Cd3AsCl3 (Pnma): calculated and measured properties

### Volume
| source | value | notes |
|---|---|---|
| r²SCAN+rVV10 | 26.71 Å³/atom | calculated |
| experiment | 26.93 Å³/atom | diffraction |